Calculated properties

Q: What does r2SCAN meta-GGA give for zinc-blende ZnS (F-43m) (+0.8% biaxial strain in the (001) plane)?
A: The hole effective mass m$_h$* harmonically averaged over directions is 0.399 m_e, the E$_{strained}$ − E$_{unstrained}$ is 0.655 meV per atom and the avg. in-plane stress (+ = tension) is 0.687 GPa.
In experiments on unstrained ZnS (zincblende, F-43m), the hole mass is 0.59 m_e (300 K).

Q: What does PBE+SOC give for InAlP$_2$ (P3m1, No. 156)?
A: The hole effective mass m$_h$* harmonically averaged over directions is 0.342 m_e.

Q: What does LAK give for InB$_2$N$_2$P (P3m1, No. 156)?
A: The hole effective mass m$_h$* harmonically averaged over directions is 0.327 m_e.

Task: estimate the DFT (PBE) result for Cs$_3$KCl$_4$ (Pm$\bar{3}$m, No. 221) (remark: doubtful).
Answer: hole effective mass m$_h$* harmonically averaged over directions 1.661 m_e

Task: estimate the r2SCAN meta-GGA result for SrMoS$_4$ (I4$_1$/a, No. 88).
Answer: hole effective mass m$_h$* harmonically averaged over directions 1.327 m_e

Task: estimate the mBJ result for layered LiRhO$_2$ (remark: doubtful).
Answer: hole effective mass m$_h$* harmonically averaged over directions 3.191 m_e

Q: What does DFT (PBEsol) give for vacancy-ordered double perovskite Cs$_2$SnCl$_6$ (remark: doubtful)?
A: The hole effective mass m$_h$* harmonically averaged over directions is 1.676 m_e.

Q: What does PW91 give for zinc-blende GaP (F$\bar{4}$3m, No. 216) (in the AlP lattice)?
A: The hole effective mass m$_h$* harmonically averaged over directions is 0.204 m_e.
Experimentally, unstrained GaP (cubic, F-43m) has a hole mass of 0.6 m_e.

Q: What does r2SCAN meta-GGA give for moissanite-6H (SiC) (-1.5% uniaxial strain parallel to [0001])?
A: The hole effective mass m$_h$* harmonically averaged over directions is 0.501 m_e, the E$_{strained}$ − E$_{unstrained}$ is 4.382 meV per atom and the uniaxial stress (+ tensile, − compressive) is -8.810 GPa.
In experiments on unstrained SiC (6H, P63mc), the hole mass is 1 m_e (single overall value).

Q: What does rSCAN give for β-cristobalite SiO2 (I-42d) (+2% biaxial strain in the (001) plane, other dimensions held)?
A: The hole effective mass m$_h$* harmonically averaged over directions is 2.662 m_e, the E$_{strained}$ − E$_{unstrained}$ is 0.273 meV per atom and the avg. in-plane stress (+ = tension) is 0.891 GPa.

Task: estimate the LAK result for Li$_2$PdO$_2$ (Immm, No. 71) (-2.25% uniaxial strain parallel to [010]) (remark: doubtful).
Answer: hole effective mass m$_h$* harmonically averaged over directions 1.548 m_e

Task: estimate the DFT (PBE) result for antifluorite Na$_2$Se (under 2 GPa pressure) (remark: doubtful).
Answer: hole effective mass m$_h$* harmonically averaged over directions 0.763 m_e

Task: estimate the DFT (PBE) result for wurtzite AlP (P63mc).
Answer: hole effective mass m$_h$* harmonically averaged over directions 0.448 m_e

Task: estimate the DFT (PBEsol) result for Cu2O (Pn-3m).
Answer: hole effective mass m$_h$* harmonically averaged over directions 0.346 m_e
In experiments on Cu2O (Pn-3m), the hole mass is 0.58 m_e (cuprite).

Task: estimate the PBE+D4 result for cubic BAs (F$\bar{4}$3m, No. 216) (biaxially strained by +2% in the (001) plane).
Answer: hole effective mass m$_h$* harmonically averaged over directions 0.223 m_e, E$_{strained}$ − E$_{unstrained}$ 10.08 meV per atom and avg. in-plane stress (+ = tension) 5.747 GPa

Task: estimate the WC result for YScGaN3 (P3m1) (on the lattice of YScInN3).
Answer: hole effective mass m$_h$* harmonically averaged over directions 0.593 m_e

Task: estimate the optB88-vdW result for Sc$_3$AlN$_4$ (I4/mmm, No. 139) (+1% biaxial (001) strain at constant perpendicular cell length).
Answer: hole effective mass m$_h$* harmonically averaged over directions 0.350 m_e

Q: What does DFT (PBE) give for rock-salt MgS (Fm-3m) (at 5 GPa)?
A: The hole effective mass m$_h$* harmonically averaged over directions is 0.507 m_e.

Task: estimate the GLLB-SC result for In2AlN3 (P-3m1) (-2.4% uniaxial strain along [0001]).
Answer: hole effective mass m$_h$* harmonically averaged over directions 0.795 m_e

Task: estimate the mBJ result for K$_3$AuO (Pm$\bar{3}$m, No. 221) (remark: doubtful).
Answer: hole effective mass m$_h$* harmonically averaged over directions 2.304 m_e

Q: What does DFT (PBE) give for In$_2$AlPAs$_2$ (I$\bar{4}$m2, No. 119)?
A: The hole effective mass m$_h$* harmonically averaged over directions is 0.092 m_e.

Task: estimate the DFT (PBEsol) result for K$_2$S (Fm$\bar{3}$m, No. 225) (remark: doubtful).
Answer: hole effective mass m$_h$* harmonically averaged over directions 3.017 m_e

Task: estimate the TASK result for NaMgAs (P4/nmm) (+2% biaxial strain in the (001) plane, other dimensions held).
Answer: hole effective mass m$_h$* harmonically averaged over directions 0.519 m_e

Task: estimate the DFT-LDA result for wurtzite AlN (P6$_3$mc, No. 186) (biaxially strained by -0.75% in the (0001) plane).
Answer: hole effective mass m$_h$* harmonically averaged over directions 0.693 m_e, E$_{strained}$ − E$_{unstrained}$ 1.955 meV per atom and avg. in-plane stress (+ = tension) -3.656 GPa

Task: estimate the r2SCAN meta-GGA result for α-KHF$_2$ (remark: doubtful).
Answer: hole effective mass m$_h$* harmonically averaged over directions 4.862 m_e

Q: What does DFT (PBEsol) give for Cd$_2$ZnSe$_3$ (I$\bar{4}$m2, No. 119)?
A: The hole effective mass m$_h$* harmonically averaged over directions is 0.157 m_e, the modulus of rigidity (Hill average) is 18.48 GPa, the isotropic Young's modulus in the Voigt–Reuss–Hill (VRH) scheme is 49.96 GPa, the second-order elastic constant C$_{11}$ is 85.63 GPa and the second-order elastic constant C$_{12}$ is 32.51 GPa.

Q: What does DFT-LDA give for CdBeSSe (P3m1, No. 156)?
A: The hole effective mass m$_h$* harmonically averaged over directions is 0.446 m_e, the modulus of rigidity (Hill average) is 28.68 GPa, the isotropic Young's modulus in the Voigt–Reuss–Hill (VRH) scheme is 75.76 GPa, the second-order elastic constant C$_{11}$ is 100.2 GPa and the second-order elastic constant C$_{12}$ is 47.72 GPa.

Q: What does WC give for alpha-LiFeO2-type LiInO$_2$ (+2% biaxial (001) strain at constant perpendicular cell length) (remark: doubtful)?
A: The hole effective mass m$_h$* harmonically averaged over directions is 1.577 m_e.

Task: estimate the WC result for wurtzite ZnO (+1.6% biaxial (0001) strain at constant perpendicular cell length).
Answer: hole effective mass m$_h$* harmonically averaged over directions 0.442 m_e, E$_{strained}$ − E$_{unstrained}$ 6.122 meV per atom and avg. in-plane stress (+ = tension) 4.922 GPa
As measured, unstrained ZnO (wurtzite, P63mc) has a hole mass of 0.59 m_e.

Q: What does mBJ give for wurtzite BN (biaxially strained by -0.8% in the (11$\bar{2}$0) plane)?
A: The hole effective mass m$_h$* harmonically averaged over directions is 0.709 m_e.

Q: What does DFT (PBEsol) give for Cd$_3$ZnS$_4$ (P$\bar{4}$m2, No. 115)?
A: The hole effective mass m$_h$* harmonically averaged over directions is 0.292 m_e, the modulus of rigidity (Hill average) is 20.25 GPa, the isotropic Young's modulus in the Voigt–Reuss–Hill (VRH) scheme is 55.06 GPa, the second-order elastic constant C$_{11}$ is 98.24 GPa and the second-order elastic constant C$_{12}$ is 38.66 GPa.

Q: What does r2SCAN meta-GGA give for TiRuAl$_2$ (F$\bar{4}$3m, No. 216)?
A: The hole effective mass m$_h$* harmonically averaged over directions is 0.594 m_e.